Computed values

3R-MoTe$_2$ by r²SCAN+rVV10 → E$_{hull}$ 0.0 meV atom⁻¹, energy of cohesion 3.97 eV per atom, ρ$_{calc}$ 7.53 g/cm3, formation energy E$_f$ calculated with spin–orbit coupling (SOC) -0.294 eV per atom [observed: MoTe2 (P21/m): formation enthalpy = -84 kJ/mol (powder, 298.15 K, quoted from O'Hare and Hope); MoTe2 (P63/mmc): cohesive energy = 4.05 eV per atom (heats of formation), density = 7.7 g/cm³]
Cs$_2$ZnCl$_4$(010) surface [Pnma, orthorhombic], half a plane of Cl termination above Cs$_2$ZnCl$_2$ and 2 Cl by r²SCAN+rVV10 → position of filled surface states above the valence band edge 0.28 eV, directionally averaged tensile surface stress 0.0 N/m
alpha-quartz SiO$_2$ [P3$_2$21, trigonal], Al-for-Si substitution adjacent to a B-for-Si substitution by PBE0 (remark: the host may rearrange around Al_Si–B_Si(+1)) → complex binding energy for Al$_{Si}^{0}$ + B$_{Si}^{1+}$ ⇌ (Al$_{Si}$–B$_{Si}$)$^{1+}$ (positive = bound) 1.24 eV
wurtzite GaN [P63mc], C on Ga's site next to Ge on Ga's site by hybrid DFT (HSE06) → complex binding energy for C$_{Ga}^{1+}$ + Ge$_{Ga}^{1+}$ ⇌ (C$_{Ga}$–Ge$_{Ga}$)$^{2+}$ (positive = bound) -0.19 eV, complex binding energy for C$_{Ga}^{1+}$ + Ge$_{Ga}^{1+}$ + e⁻ ⇌ (C$_{Ga}$–Ge$_{Ga}$)$^{1+}$ (positive = bound) 0.41 eV